DFT results

trigonal CoBaAsO6 (P312) | hybrid DFT (HSE06) | highest spin magnetic moment among all atomic sites 1.655 Bohr magnetons
gray antimony (Sb), [1-100]–[0001] shear strain: +2.25% | hybrid DFT (HSE06) (remark: without LO-TO splitting) | highest Γ-point phonon frequency 167 1/cm [observed: unstrained Sb (R-3m): highest zone-centre phonon = 150.8 cm⁻¹ (single crystal, 290 K, femtosecond pump-probe reflectivity)]
orthorhombic GaAl2In2P4As (Imm2) | DFT (r2SCAN) | a-axis lattice constant 4.013 Å | b 20.02 Å | lattice constant c 5.692 Å | D_calc 4.010 g/cm3 | mean nearest-neighbor separation 2.412 Å
InPS3Se (P1), +1.5% uniaxial strain along [001] | DFT-PBEsol | V/N 24.9 Å^3/atom